Computed values

| compound | symmetry | case | functional | remark | calculated energy gap [eV] | experiment |
|---|---|---|---|---|---|---|
| BiCaAu | #216 | - | PBEsol+SOC | - | 0.0 | - |
| BiCd2Ag3O6 | #12 | (010)-plane biaxial strain: -2% | HSE12 | doubtful | 1.3 | - |
| TaF4 | #139 | (001) in-plane biaxial strain of -3%, no out-of-plane cell relaxation | HSE06+D3(BJ) | - | 0.0 | - |
| InAlSi2O7 | #5 | - | DD-RSH-CAM | - | 7.7 | - |
| ZrS3 | P21/m | - | TM | - | 1.2 | optical gap 2.0 eV (rounded literature value) |
| wurtzite HgS | #186 | - | HSE06+D3(BJ) | - | 0.5 | HgS (P3121): band gap 2.1 eV (red form) |
| TlCdN3O6 | #146 | - | hybrid DFT (HSE06) | - | 3.9 | - |
| 3R-NbS2 | - | +4.5% shear, axes [11-20] and [0001] | HSE06+D3(BJ) | - | 0.0 | unstrained NbS2 (2H, P63/mmc): band gap 0 eV (a metal, no gap) |
| SrO | #136 | at the lattice parameters of BaO | evGW0@r2SCAN | - | 3.6 | unstrained SrO (Fm-3m): band gap 5.8 eV |
| KHI2 | #166 | - | DD-r2SCANH | - | 6.4 | - |
| Sr2Ir | Fm-3m | - | hybrid DFT (HSE06) | - | 0.0 | - |
| Al3Ga2InP6 | #115 | - | DFT (PBEsol) | - | 1.5 | - |